Simulation summary

We ran r²SCAN+D3(BJ) on a neutral Y-on-Al antisite in YAlSn2 (P4/mmm) (32-atom cell, from the pure elements) (remark: doubtful) and found that its formation enthalpy is -1.13 eV. When triclinic Au4In4Te3Se5 (P1, No. 1) is calculated with HSE, the volume per atom is 31.9 Å^3/atom. When Sr-site Na (Na(Sr)) in cubic SrCaGa4 (F-43m, No. 216) (Na doping level: 12.5%) is calculated with HISS (remark: doubtful: the k-mesh, or the interpolation on it, may be too coarse), the electronic DOS in a window of about ±0.4 eV centered on the Fermi energy is 0.441 states/eV per atom. We ran GGA-PBEsol on orthorhombic BaNd2CoO5 (Immm, No. 71) and found that its electronic DOS in a window of about ±0.2 eV centered on the Fermi energy is 1.061 states/eV per atom, its spin polarization P close to the Fermi level is 73.29 % and its largest atomic spin magnetic moment is 2.794 μB. When it is measured, the ordered moment is 3.08 μB (for Co, 1.5 K, neutron powder diffraction).